| Formula | Space group | System | Functional | Volume per atom [Å³/atom] | observed |
|---|---|---|---|---|---|
| rock-salt MgS | Fm-3m | - | HSE06+D3 | 16.7 | volume 17.61 Å³/atom (diffraction) |
| InZn2Ti2 | Cmmm, no. 65 | - | r2SCAN | 16.5 | - |
| NiTiAs2 | P-3m1, no. 164 | - | r2SCAN | 15.5 | - |
| Y3Ge7 | Cmmm | - | r2SCAN | 20.7 | - |
| CaSn2As2 | R-3m | - | r²SCAN+rVV10 | 25.9 | - |
| ZnAg16Ca7Se16 | Cm, no. 8 | no spin | r²SCANh | 23.2 | - |
| TcV3B4 | Pmm2, no. 25 | - | r2SCAN | 9.2 | - |
| NaCl-type TiS | - | - | r2SCAN | 16.1 | TiS (R-3m): volume 14.86 Å³/atom (diffraction) |